Computed values

With r²SCAN+rVV10, we obtain for silver molybdenum bromide (Ag2MoBr6) (R-3) a mean atomic volume of 26.9 Å3/atom.

With r2SCAN meta-GGA, we obtain for magnesium iridium silicide (Mg3Ir3Si8) (F-43m) a mean atomic volume of 16.2 Å3/atom.

With r2SCAN meta-GGA, we obtain for Co24Ni5 intermetallic (I-43m) a mean atomic volume of 10.9 Å3/atom.

Calculations on Bi11In20RuSe48 (P1) with r²SCAN+rVV10 yield a mean atomic volume of 28.4 Å3/atom.

Calculations on ScCo3 intermetallic (Pm-3m) with r2SCAN meta-GGA yield a mean atomic volume of 12.8 Å3/atom.

Calculations on tantalum niobium carbide (Ta4NbC4) (I4/m) with r2SCAN meta-GGA yield a mean atomic volume of 12.2 Å3/atom.

With r2SCAN meta-GGA, we obtain for NiAs-type zirconium monotelluride (P63/mmc) a mean atomic volume of 24.1 Å3/atom. In the lab, it shows a volume of 22.75 Å³/atom (diffraction).

With DFT (PBEsol), we obtain for lanthanum yttrium oxide (LaY3O6) (Ia-3) a mean atomic volume of 15.4 Å3/atom.

Calculations on miassite (Rh17S15) with r2SCAN meta-GGA yield a mean atomic volume of 15.4 Å3/atom.

Calculations on LiIr3 intermetallic (Imm2) with r2SCAN meta-GGA yield a mean atomic volume of 13.6 Å3/atom. In experiments on it, the volume is 13.57 Å³/atom (diffraction).

Calculations on ScHf2Sb (Cmcm) with r²SCAN+rVV10 yield a mean atomic volume of 22.7 Å3/atom.

With r²SCAN+U, we obtain for Ra7Ca2Mn3V2O20 (R-3m) a mean atomic volume of 15.7 Å3/atom.